First-principles data

Crystal & Space group & System & Functional & Remark & Result & measured \\
\hline
tetragonal RbClF & I4/mmm & on the lattice of CsClF & DFT (r2SCAN) & - & lowest optical-branch frequency at the BZ center (negative for an imaginary mode) 44.22 1/cm; average high-frequency dielectric constant 2.340; isotropically averaged refractive index n(λ → ∞) 1.530; Δn (n$_{e}$ − n$_{o}$) 0.402 & - \\
cubic Co$_{3}$PtN & Pm-3m & - & hybrid DFT (HSE06) & - & lowest optical-branch frequency at the BZ center (negative for an imaginary mode) 144.8 1/cm & - \\
tetragonal Ti$_{3}$Nb$_{2}$Cu & P4/mmm & - & DFT (PBEsol) & without LO-TO splitting & highest Γ-point phonon frequency 244 1/cm & - \\
rhombohedral Ba$_{2}$PdGa & R3m & - & hybrid DFT (HSE06) & - & mean density of states in a window of roughly ±0.2 eV centred on E$_{F}$ 0.931 states/eV per atom; average v$_{F}$ 3.344 10⁵ m/s & - \\
rhombohedral InGa$_{2}$BAs$_{4}$ & R3m & - & DFT (PBEsol) & without LO-TO splitting & highest Γ-point phonon frequency 613 1/cm & - \\
YVO4 & I41/amd & - & DFT-LDA & - & average volume per atom 12.6 Å³ per atom & volume = 13.28 Å³/atom (diffraction) \\
trigonal Cd$_{3}$Sn$_{3}$S$_{4}$Se$_{2}$ & P3m1 & - & DFT (PBEsol) & - & density ρ 6.038 g/cc; ⟨d$_{NN}$⟩ 2.796 angstrom; unit-cell edge length a 3.987 angstrom; c-axis lattice parameter 19.57 angstrom; ⟨d$_{NN}$⟩ (Cd site, 6-fold coordination) 2.754 angstrom & - \\
Ga2Al3P3Sb2 & Imm2 & - & PET-OMAD-S (machine-learned potential) & - & lowest optical-branch frequency at the BZ center (negative for an imaginary mode) 59.71 1/cm; average lattice thermal conductivity at 300 K 19.13 W m-1 K-1; mean κ$_{lat}$ of the monoisotopic crystal at T = 300 K 19.43 W m-1 K-1 & - \\
tetragonal MgV$_{2}$Ga$_{4}$ & I4/mmm & - & r2SCAN-L & - & formation energy from the elements -0.16 eV atom⁻¹ & - \\
rhombohedral Na$_{3}$WO$_{3}$F$_{3}$ & R3 & - & hybrid DFT (HSE06) & doubtful & directionally averaged hole effective mass (harmonic mean) 8.999 m0 & - \\
orthorhombic BiMoN$_{3}$ & Pmc2$_{1}$ & on the lattice of YMoN3 & r2SCANh & - & calculated E$_{g}$ 1.40 eV & - \\
rhombohedral SnIrF$_{6}$ & R-3 & - & vdW-DF-cx & - & mean density of states in a window of roughly ±0.2 eV centred on E$_{F}$ 0.719 states/eV per atom & - \\
CrB-type scandium monosilicide & - & at 7.5 GPa & r2SCAN-L & - & average volume per atom 16.9 Å³ per atom & - \\
tetragonal Al$_{2}$B$_{3}$N$_{5}$ & I-4m2 & -1% biaxial strain in the (100) plane & DFT (PBEsol) & - & average volume per atom 7.4 Å³ per atom & - \\
tetragonal Pb$_{3}$W$_{2}$N$_{6}$ & I4/mmm & on the lattice of Ca3W2N6 & SevenNet-l3i5 (machine-learned potential) & - & lowest optical-branch frequency at the BZ center (negative for an imaginary mode) -34.82 1/cm & - \\
IrCuAl6 & P4/mmm & - & M06-SX & - & mean density of states in a window of roughly ±0.2 eV centred on E$_{F}$ 0.244 states/eV per atom & - \\
cubic Nb$_{4}$Rh$_{4}$Sn$_{3}$Sb & P-43m & -1% biaxial strain in the (111) plane & HSE03 & - & mean density of states in a window of roughly ±0.4 eV centred on E$_{F}$ 0.750 states/eV per atom; strain energy 3.338 meV per atom; avg. in-plane stress (+ = tension) -2.800 GPa & - \\
monoclinic Cs$_{2}$TiF$_{4}$Cl$_{2}$ & C2/m & at 3 GPa & vdW-DF-cx & - & calculated E$_{g}$ 3.15 eV & - \\
triclinic NaAuHPS$_{4}$ & P1 & - & r2SCAN+SOC & - & formation energy from the elements -0.47 eV atom⁻¹ & - \\
rhombohedral ordered Ga$_{0.25}$Al$_{0.75}$N & R3m & - & DFT (r2SCAN) & without LO-TO splitting & highest Γ-point phonon frequency 842 1/cm & - \\
cubic MnNi$_{3}$S$_{4}$ & P-43m & - & DFT (PBEsol) & - & lowest optical-branch frequency at the BZ center (negative for an imaginary mode) 121.5 1/cm & - \\
MgCd7C4 & P-43m & - & DFT (r2SCAN) & doubtful: the cell and its end members may not have kept one structure & excess enthalpy over a mechanical mixture of Fm-3m Mg$_{2}$C and Fm-3m Cd$_{2}$C -4.360 meV per atom & - \\
BeZn3TeS3 & Cm & - & DFT (r2SCAN) & - & density ρ 4.421 g/cc; ⟨d$_{NN}$⟩ 2.252 angstrom; unit-cell edge length a 7.739 angstrom; lattice constant b 7.690 angstrom; c-axis lattice parameter 6.612 angstrom; β angle of the conventional unit cell 125.0 ° & - \\
rhombohedral KTlPb$_{2}$Cl$_{6}$ & R3 & - & DFT (PBEsol) & - & lowest optical-branch frequency at the BZ center (negative for an imaginary mode) 38.98 1/cm & - \\
tetragonal MgTi$_{2}$Cr & P4/mmm & - & hybrid DFT (HSE06) & - & formation energy from the elements 0.28 eV atom⁻¹ & - \\
Nb6Mn4AgPd & I4/mmm & - & WC & - & calculated E$_{g}$ 0.00 eV & - \\
tetragonal gallium orthovanadate (GaVO$_{4}$) & I-4 & - & DFT (r2SCAN) & - & average volume per atom 19.5 Å³ per atom & - \\
tetragonal BaNbNO$_{2}$ & P4mm & - & optB88-vdW & - & calculated E$_{g}$ 1.13 eV & BaNbNO2 (alloy, Pm-3m): band gap = 1.7 eV \\
tetragonal MgScZr$_{2}$ & P4mm & - & DFT (r2SCAN) & - & mean density of states in a window of roughly ±0.2 eV centred on E$_{F}$ 1.170 states/eV per atom; average v$_{F}$ 1.990 10⁵ m/s; polarization-averaged intraband plasma energy 2.850 eV; Drude plasma frequency for light polarized in the basal plane 3.226 eV; intraband plasma frequency ω$_{p}$ (E ∥ c) 1.886 eV; ρ$_{0λ}$ averaged over transport directions 17.23 10⁻¹⁶ Ω m² & - \\
hexagonal molybdenum mononitride (MoN) & P6$_{3}$/mmc & +2.4% biaxial strain in the (11-20) plane & SevenNet-0 (machine-learned potential) & - & average volume per atom 10.5 Å³ per atom & unstrained MoN (P63mc): volume = 10.01 Å³/atom (diffraction) \\
hexagonal Mg$_{3}$CuAl$_{3}$Si$_{2}$ & P-62m & - & DFT (r2SCAN) & - & average volume per atom 16.8 Å³ per atom & - \\
tetragonal ScZrTi$_{2}$P$_{2}$ & I4mm & - & hybrid DFT (HSE06) & - & mean density of states in a window of roughly ±0.2 eV centred on E$_{F}$ 0.502 states/eV per atom; isotropic shear modulus μ (Hill approximation) 92.94 GPa; E$_{Hill}$ 230.2 GPa; C$_{11}$ 226.9 GPa; C$_{12}$ 129.2 GPa; C$_{13}$ 77.53 GPa & - \\